Simulation summary

NbFeSb (space group F-43m); AM05; elastic stiffness c33: 345 GPa; elastic stiffness c44: 71.9 GPa; elastic stiffness c66: 71.9 GPa
spinel ZnCr$_2$S$_4$ (space group Fd-3m); HSEsol; volume per atom: 17.4 Å3/atom; vs measured: volume = 17.72 Å³/atom (diffraction)
Tl$_3$CuNb$_2$Se$_{12}$ (space group P2$_1$/c); HSEsol; lattice parameter a: 9.683 Å; b lattice parameter: 13.298 Å; c-axis length: 16.726 Å; lattice parameter β: 118.35 °
CoP$_2$ (space group P2$_1$/c); PBE+U; lattice parameter a: 5.556 Å; b lattice parameter: 5.563 Å; c-axis length: 5.616 Å; lattice parameter β: 115.45 °; vs measured: a = 5.55, b = 5.54, c = 5.61 Å (powder, on the paper's own axes)
Nd$_3$Ga$_3$Ge$_2$O$_{10}$S$_3$ (space group P-62c); HSEsol; volume per atom: 14.9 Å3/atom
LiBa$_4$Ga$_5$Se$_{12}$ (space group P-42$_1$c); PBE0; formation energy: -1.42 eV atom⁻¹
orthorhombic Ag$_2$SO$_4$ (space group Fddd); MS2; volume per atom: 13.7 Å3/atom; vs measured: volume = 13.40 Å³/atom (diffraction)
rock-salt CrN; HSEsol; volume per atom: 8.7 Å3/atom; vs measured: volume = 8.92 Å³/atom (diffraction)
hcp Hf (space group P6$_3$/mmc); PBEsol, at 300 K with vibrations, on the crystal relaxed again in that; volume per atom: 21.7 Å3/atom; vs measured: volume = 22.38 Å³/atom (diffraction)
Nb$_2$C (space group Pnma); optB88-vdW; volume per atom: 14.1 Å3/atom
brown phase BaNd$_2$CuO$_5$; PBEsol (remark: of the electrons alone, at long wavelengths); refractive index (RI): 2.40; double refraction: 0.134
Ba$_2$V$_4$Te$_3$O$_{18}$ (space group C2/c), at the r2SCAN geometry; B3LYP (remark: it relaxed far from the starting structure); theoretical bandgap energy: 4.54 eV
CsCl-type HfRh; rVV10; lattice parameter a: 3.291 Å; vs measured: a = 3.227 Å (CsCl type, X-ray diffraction)
zinc-blende ZnS (space group F-43m); PBE0; lattice parameter a: 5.421 Å; vs measured: a = 5.409 Å (zincblende, pure end member of linear composition fit)
C15 GdIr$_2$; LAK; lattice parameter a: 7.645 Å; vs measured: a = 7.55 Å (C15 Cu2Mg type)
cubic CdTe; OFR2; lattice parameter a: 6.494 Å; vs measured: a = 6.482 Å (zinc blende)
rock-salt SrO; r²SCAN; electronic dielectric constant: 3.52; vs measured: electronic permittivity = 3.31 (square of refractive index, labelled sodium D line)
tetragonal Na$_3$PS$_4$; HSE06+D3 (remark: the highest polar mode's); TO phonon frequency at Γ: 587 1/cm
LiGdF$_4$ (space group I4$_1$/a); rev-vdW-DF2; incompressibility: 79 GPa; vs measured: bulk modulus = 76 GPa (Birch-Murnaghan fit)
211 MAX phase Ta$_2$AlC; HSEsol (remark: the same as without the splitting, since it is a metal in HSEsol); highest Γ phonon frequency (with NAC): 705 1/cm
Sr$_2$YTaO$_6$ (space group P2$_1$/c); LDA; total (electronic + ionic) dielectric constant: 25.8; vs measured: Sr(Y0.5Ta0.5)O3 (alloy, perovskite): static permittivity = 28 (ceramic, microwave frequency)
Ni2HfGa (space group Fm-3m); r²SCAN; volume per atom: 13.7 Å3/atom; vs measured: volume = 13.81 Å³/atom (diffraction)
CeTe$_3$ (space group Cmcm); PBEsol; lattice parameter a: 4.357 Å; b lattice parameter: 25.209 Å; c-axis length: 4.356 Å; vs measured: b = 26.02 Å (single crystal, X-ray diffraction, on the paper's own axes)
Ba(IO$_3$)$_2$·H$_2$O (space group C2/c); BLYP; theoretical bandgap energy: 3.67 eV
RbBO$_2$ (space group R-3c); r²SCAN+rVV10; lattice parameter a: 13.150 Å; c-axis length: 7.518 Å; vs measured: a = 13.21, c = 7.78 Å
Na$_2$ZnSn$_2$S$_6$ (space group Fdd2); HSE06; theoretical bandgap energy: 2.87 eV; vs measured: band gap = 2.71 eV (orthorhombic)
Mg$_{10}$Si$_3$O$_{14}$(OH)$_4$ (space group Pnn2); LDA; theoretical bandgap energy: 5.40 eV
Ru2Si3 (space group Pbcn); B3LYP; volume per atom: 14.1 Å3/atom; vs measured: volume = 13.45 Å³/atom (diffraction)
beta-Ga$_2$O$_3$ (space group C2/m); PET-MAD (a learned potential that was trained on r²SCAN), at its own relaxed structure and not DFT's; formation energy: -2.09 eV atom⁻¹; vs measured: formation enthalpy = -1080 kJ/mol (298 K)
CuInTe$_2$ (space group I-42d); LAK; elastic stiffness c33: 63.6 GPa; elastic stiffness c44: 28.8 GPa; elastic stiffness c66: 28.8 GPa
chalcopyrite AgAlSe$_2$, at the r2SCAN geometry; HSE06 with spin-orbit coupling; theoretical direct band gap: 2.25 eV; vs measured: band gap = 2.55 eV
BaV$_6$O$_{11}$ (space group P6$_3$/mmc); PBE; elastic stiffness c33: 265 GPa; elastic stiffness c44: 87.9 GPa; elastic stiffness c66: 93.3 GPa